| Formula | Symmetry | System | Functional | Remark | Result | experiment |
|---|---|---|---|---|---|---|
| TaNbMo8 | Cmmm | - | DFT-PBEsol | - | lowest optical phonon at the zone centre (negative if imaginary) 114.4 cm⁻¹ | - |
| InNbO4 | F-43m | on the lattice of YNbO4 | BEEF-vdW | without LO-TO splitting | highest zone-center phonon 847 cm-1 | unstrained InNbO4 (P2/c): highest zone-centre phonon = 817 cm⁻¹ (powder, Raman spectroscopy) |